First-principles data

crystal & space group & system & functional & remark & result & expt. \\
\hline
(02-21)-oriented Hf$_{2}$W$_{3}$Ru surface & R-3m, no. 166 & - & r2SCAN & - & electron work function 4.32 eV & - \\
Cs$_{2}$Ga$_{2}$O(BO$_{3}$)$_{2}$ & P2$_{1}$/c, no. 14 & - & r2SCAN & - & volume per atom 16.3 Å^3/atom & volume = 16.25 Å³/atom (295 K, diffraction) \\
cesium perrhenate & Pbcn, no. 60 & - & HSE06 & - & calculated bandgap energy 5.88 eV & - \\
Zr$_{9}$Pd$_{8}$N$_{6}$ & R32, no. 155 & - & r2SCAN & the magnetic order is undecided & net spin moment 0.00 μB/atom & - \\
ZnAlPSe & R3m, no. 160 & - & HSE06+D3 & - & formation energy per atom -0.74 eV/atom & - \\
Ca5LaCu16Al7 & P4/mmm & - & r2SCAN & the magnetic order is undecided & maximum local magnetic moment 0.04 μ_B; net magnetization 0.01 T; spin polarization ratio at the Fermi energy (absolute value) 3 % & - \\
Cs$_{2}$Cu$_{2}$TiGeO$_{6}$ & P2$_{1}$/m, no. 11 & - & HSE06 & - & calculated smallest direct gap 3.56 eV; calculated band gap with SOC 3.51 eV & - \\
Ag$_{2}$SiAs$_{2}$ & I-42d, no. 122 & - & r2SCAN+rVV10 & - & net spin moment 0.00 μB/atom & - \\
TiSn$_{2}$O$_{4}$ & P4$_{2}$/mbc, no. 135 & - & r2SCAN+rVV10 & - & formation energy per atom -2.26 eV/atom & - \\
Li$_{3}$Ag$_{2}$AuGa$_{4}$Al$_{2}$O$_{12}$ & C2/m, no. 12 & Zn$_\text{Ga}$ defect & a hydrogen-like model (on r2SCAN's band mass) & a hydrogen-like estimate & E$_{A}$ − E$_{V}$ of the dopant 0.06 eV; deepest defect level measured from the nearest band edge 0.06 eV & - \\
MgScVO$_{4}$ & P4$_{1}$22, no. 91 & - & r2SCAN & - & ρ$_{calc}$ 3.89 g/cc; decomposition energy (negative if stable) 24 meV atom⁻¹; cohesive energy 6.27 eV/atom & - \\
Ta$_{5}$Mo$_{3}$AsSe$_{15}$ & Cm, no. 8 & - & r2SCAN+rVV10 & - & ρ$_{calc}$ 7.89 g/cc; decomposition energy (negative if stable) 38 meV atom⁻¹; cohesive energy 5.12 eV/atom & - \\
Ti$_{5}$Ta$_{2}$Si$_{2}$N$_{10}$ & R-3m, no. 166 & - & r2SCAN & - & volume per atom 10.1 Å^3/atom & - \\
CaFeO4 & I41/a & - & r2SCAN+U & - & calculated bandgap energy 1.58 eV & - \\
CsCo6Ge8 & P6/mmm & - & r2SCAN & - & shear elastic modulus 35 GPa; tensile modulus 86 GPa & - \\
Ga$_{4}$SnO$_{8}$ & C2/m, no. 12 & - & r2SCANh & - & net spin moment 0.00 μB/atom & - \\
MgZn$_{2}$AlN$_{3}$ & R3m, no. 160 & - & r2SCAN & - & formation energy per atom -0.67 eV/atom & - \\
hafnium disulfide & Pnma, no. 62 & - & r2SCAN+rVV10 & - & formation energy per atom -1.79 eV/atom & - \\
Mn$_{3}$H$_{13}$P$_{7}$O$_{17}$ & P1, no. 1 & - & r2SCAN+U+rVV10 & - & exfoliation energy normalised by in-plane area 5.8 meV/Å² & - \\
MoCrAl$_{3}$Si & P2/c, no. 13 & - & r2SCAN & - & formation energy per atom -0.23 eV/atom & - \\
Sc$_{4}$Nb$_{4}$F$_{27}$ & P-1, no. 2 & - & r2SCAN & - & decomposition energy (negative if stable) 33 meV atom⁻¹ & - \\
Ta$_{2}$Te$_{2}$O$_{11}$ & Pnma, no. 62 & - & r2SCAN & - & bulk modulus 119 GPa & - \\
germanium disulfide & I4$_{1}$/acd, no. 142 & Ga$_\text{Ge}$ defect & derived from HSE06, and from the study of a defect (r2SCAN, against HSE06's band edges, with one trapped carrier's self-interaction removed) & - & ΔE between dopant acceptor level E$_{A}$ and nearest band edge 1.13 eV & - \\
CsBiWO$_{6}$ & Pnma, no. 62 & - & r2SCAN & - & volume per atom 16.5 Å^3/atom & - \\
ZrMo$_{7}$N$_{8}$ & P3m1, no. 156 & - & r2SCAN & - & volume per atom 10.3 Å^3/atom & - \\
Ta$_{4}$GaC$_{2}$ & Cmcm, no. 63 & - & r2SCAN & - & ρ$_{calc}$ 14.16 g/cc; decomposition energy (negative if stable) 63 meV atom⁻¹; cohesive energy 7.69 eV/atom; total density of states (TDOS) at E$_{F}$ 0.37 per eV per atom & - \\
Pr$_{3}$Tb$_{3}$Al$_{2}$Br$_{6}$ & Fmmm, no. 69 & - & vdW-DF2 & - & formation energy per atom -1.25 eV/atom & - \\
Ti$_{3}$TaNi$_{12}$ & P-6m2, no. 187 & - & r2SCAN, from the Fermi surface & - & average unscreened plasma frequency 2.12 eV & - \\
NaBiSe2 & I41/amd & - & r2SCAN+rVV10 & - & volume per atom 25.9 Å^3/atom & - \\
Ta$_{3}$Ru$_{2}$P$_{2}$ & P4/mmm, no. 123 & - & r2SCAN & - & formation energy per atom -0.45 eV/atom & - \\
Ge$_{2}$SeS & P-6, no. 174 & - & HSE06 & - & volume per atom 31.9 Å^3/atom & - \\
Pd$_{6}$InSnB & F-43m, no. 216 & - & r2SCAN & - & ρ$_{calc}$ 10.69 g/cc; decomposition energy (negative if stable) 15 meV atom⁻¹; cohesive energy 4.52 eV/atom; total density of states (TDOS) at E$_{F}$ 0.46 per eV per atom & - \\